| crystal | space group | system | experiment | method | volume per atom [Å^3/atom] |
|---|---|---|---|---|---|
| CrSeS | C2/m | - | - | r2SCAN meta-GGA | 19.7 |
| Ti15Ga2Sn3 | Cm | - | - | DFT (PBE) | 17.4 |
| monoclinic FNiO3Sb | #9 | - | - | r2SCAN+U | 11.2 |
| hexagonal ReSiZr | #189 | - | - | r2SCAN meta-GGA | 16.0 |
| tetragonal LaMnOP | #129 | - | - | r2SCAN meta-GGA | 18.2 |
| rhombohedral ordered CoGe0.25Si0.75 | #146 | - | - | r2SCAN meta-GGA | 10.9 |
| tetragonal CoO4Ta | #109 | - | - | DFT (PBE) | 10.5 |
| monoclinic Cl3H2NZn2 | #5 | - | - | r2SCAN meta-GGA | 17.6 |
| triclinic NbI4 (niobium tetraiodide) | #2 | non-spin-polarized | - | r2SCAN+rVV10 | 36.4 |
| tetragonal FeNiSb2Zr2 | #122 | - | - | r2SCAN+rVV10 | 18.6 |
| tetragonal CuF6Pd2 | #136 | - | - | r2SCAN meta-GGA | 13.2 |
| monoclinic ordered Cs0.5Na0.5LaO2 | #4 | - | - | r2SCAN+rVV10 | 19.0 |
| MoCl3 | R32 | - | MoCl3 (C2/c): volume = 22.32 Å³/atom (diffraction) | r2SCAN+U+rVV10 | 23.7 |
| monoclinic Cs3InTl2 | #12 | - | - | DFT (PBE) | 51.0 |
| Na2InSb | Fm-3m | - | - | r2SCAN meta-GGA | 26.4 |
| tetragonal LiNi4O5 | #87 | - | - | r2SCAN meta-GGA | 8.7 |
| tetragonal KPt2Si2 | #139 | non-spin-polarized | - | r2SCAN meta-GGA | 19.1 |
| Cs2NaCu3F12 | C2 | - | - | r2SCAN meta-GGA | 15.2 |
| CuMg2GaS4 | I-42m | - | - | r2SCANh | 20.6 |
| α-cobalt(II) iodide | #164 | - | - | r2SCAN+rVV10 | 30.6 |
| monoclinic MnP4Si2 | #8 | - | - | DFT (PBE) | 15.9 |
| AcCoH6 | R-3m | - | - | r2SCAN meta-GGA | 9.3 |
| cubic Fe2OsSi | #216 | - | - | r2SCAN meta-GGA | 12.2 |
| orthorhombic N2O2PTa | #63 | - | - | r2SCAN+rVV10 | 11.3 |
| YCu2O4 | C2/c | - | - | r2SCAN meta-GGA | 10.8 |
| orthorhombic Cl3LiV | #63 | - | - | DFT (PBE) | 27.0 |
| hexagonal BaLi2 | #194 | - | - | r2SCAN meta-GGA | 35.5 |
| rhombohedral As3Cu2KLa2 | #166 | - | - | r2SCAN meta-GGA | 24.8 |
| orthorhombic KNO3 (potassium nitrate) | #56 | - | KNO3 (R3m): volume = 15.53 Å³/atom (298 K, diffraction) | DFT (PBE) | 15.4 |
| Ca2LaFe3O8 | Pmc21 | - | - | r2SCAN+U | 12.3 |
| orthorhombic Cr2IrSi2V3 | #25 | - | - | r2SCAN meta-GGA | 12.6 |
| rhombohedral AlAsO3 (aluminum arsenite) | #148 | - | - | r2SCAN+D4 | 12.4 |